DFT results

Within LAK, Mg3ZnO4 (No. 215) (-1.5% biaxial strain in the (001) plane) is found to have a theoretical smallest valence-to-conduction band gap at the same k-point of 3.420 eV.

Within DFT-PBE, Zr2GeSiO8 (No. 160) (at 1.5 GPa) is found to have a theoretical smallest valence-to-conduction band gap at the same k-point of 4.628 eV.

Within hybrid DFT (HSE06), LaY3O6 (No. 156) is found to have a theoretical smallest valence-to-conduction band gap at the same k-point of 5.897 eV.

Within rev-vdW-DF2, ScGe2SbSe5 (No. 156) is found to have a theoretical smallest valence-to-conduction band gap at the same k-point of 0.656 eV.

Within HSE06@PBE, In2GaAlO6 (No. 187) is found to have a theoretical smallest valence-to-conduction band gap at the same k-point of 3.499 eV.

Within hybrid DFT (HSE06), SnSiO4 (No. 65) (+0.8% biaxial strain in the (001) plane) is found to have a theoretical smallest valence-to-conduction band gap at the same k-point of 3.598 eV.

Within MS2, ZnSO4 (No. 216) is found to have a theoretical smallest valence-to-conduction band gap at the same k-point of 4.946 eV.

Ge5Si3 (P3m1) (-0.8% uniaxial strain along [1-100]) was studied in PBE0 (remark: doubtful: the step to a band edge, which was taken from another method's bands, may not hold here), where its theoretical smallest valence-to-conduction band gap at the same k-point equals 1.713 eV.

Li3NbS4 (P-43m) (on the lattice of Li3CrS4) was studied in DFT (r2SCAN), where its theoretical smallest valence-to-conduction band gap at the same k-point equals 3.359 eV.

Experimentally, BeO (P63mc) has a band gap of 10.4 eV. Within DFT-PBE, BeO (P42/mnm) is found to have a theoretical smallest valence-to-conduction band gap at the same k-point of 7.113 eV.

As measured, Ge2SSe (alloy, Pnma) has a smallest direct gap of 1.38 eV (polarised absorption and photoreflectance). Within DFT (LDA), Ge2SSe (Amm2) is found to have a theoretical smallest valence-to-conduction band gap at the same k-point of 0.760 eV.

Within PBE+D3(BJ), BiSbTe3 (R3m) (+1.5% uniaxial strain along [1-100]) (remark: doubtful: the gap is so narrow that the bands may be crossed or inverted) is found to have a theoretical smallest valence-to-conduction band gap at the same k-point of 0.045 eV.

In the lab, BN (hexagonal layered, P63/mmc) shows a smallest direct gap of 6.36 eV (film, 300 K, photocurrent excitation spectroscopy). wurtzite BN (+0.8% biaxial strain in the (11-20) plane) was studied in HSE06@PBE, where its theoretical smallest valence-to-conduction band gap at the same k-point equals 9.902 eV.

Within optB86b-vdW, InB3N4 (No. 44) (at 3 GPa) is found to have a theoretical smallest valence-to-conduction band gap at the same k-point of 1.002 eV.

AlB2N3 (P63mc) was studied in DFT (LDA), where its theoretical smallest valence-to-conduction band gap at the same k-point equals 4.924 eV.

TiHfO4 (No. 65) was studied in hybrid DFT (HSE06), where its theoretical smallest valence-to-conduction band gap at the same k-point equals 3.697 eV.

In4Te2SeS (No. 8) was studied in HSE06@PBE, where its theoretical smallest valence-to-conduction band gap at the same k-point equals 0.818 eV.

Within hybrid DFT (HSE06), BaSrHfTiO6 (No. 216) is found to have a theoretical smallest valence-to-conduction band gap at the same k-point of 3.997 eV.

In3AlO6 (No. 146) was studied in DFT-PBEsol, where its theoretical smallest valence-to-conduction band gap at the same k-point equals 1.638 eV.

Cs2PbSnCl6 (No. 123) (+1.5% shear strain between [110] and [001]) was studied in DFT-PBE, where its theoretical smallest valence-to-conduction band gap at the same k-point equals 1.438 eV.

As measured, unstrained Sb2S3 (Pnma) has a smallest direct gap of 1.72 eV (single crystal, optical absorption). Within PBE+D3, Sb2S3 (No. 166) (-1% biaxial strain in the (0001) plane) is found to have a theoretical smallest valence-to-conduction band gap at the same k-point of 0.265 eV.

In the lab, unstrained Ga2O3 (β, C2/m) shows a smallest direct gap of 4.9 eV (ARPES). Rh2O3(II)-type Ga2O3 (+1.2% biaxial strain in the (001) plane) was studied in HSE06@PBE, where its theoretical smallest valence-to-conduction band gap at the same k-point equals 4.005 eV.

K5NaTe3 (No. 189) was studied in DFT (LDA), where its theoretical smallest valence-to-conduction band gap at the same k-point equals 0.963 eV.

In experiments on unstrained ZnS (zincblende, F-43m), the band gap is 3.7 eV (300 K). zinc-blende ZnS (F-43m) (-1.6% uniaxial strain along [110]) was studied in GW (G₀W₀@PBE), where its theoretical smallest valence-to-conduction band gap at the same k-point equals 3.074 eV.

Within HSEsol, Pb2O3 (No. 14) (+3.6% uniaxial strain along [100], other dimensions held) is found to have a theoretical smallest valence-to-conduction band gap at the same k-point of 2.057 eV.

SnHf2SiO8 (No. 44) was studied in DFT-PBEsol, where its theoretical smallest valence-to-conduction band gap at the same k-point equals 2.493 eV.

CdSbGaS4 (No. 82) was studied in DFT-PBE, where its theoretical smallest valence-to-conduction band gap at the same k-point equals 1.360 eV.

Within hybrid DFT (HSE06), Rb2TaNbO6 (No. 225) is found to have a theoretical smallest valence-to-conduction band gap at the same k-point of 2.974 eV.

ScAl4GaN6 (P3m1) was studied in GW (G₀W₀@PBE), where its theoretical smallest valence-to-conduction band gap at the same k-point equals 4.473 eV.

In experiments on unstrained MoTe2 (P63/mmc), the smallest direct gap is 1.03 eV (room-temperature photoluminescence). Within HSE06@PBE, α-MoTe2 (-0.75% biaxial strain in the (0001) plane) is found to have a theoretical smallest valence-to-conduction band gap at the same k-point of 1.522 eV.

Zn4SnGeSi2N8 (No. 1) was studied in DFT-PBE, where its theoretical smallest valence-to-conduction band gap at the same k-point equals 1.937 eV.

TiPtS2Se2 (No. 6) was studied in HSEsol, where its theoretical smallest valence-to-conduction band gap at the same k-point equals 1.039 eV.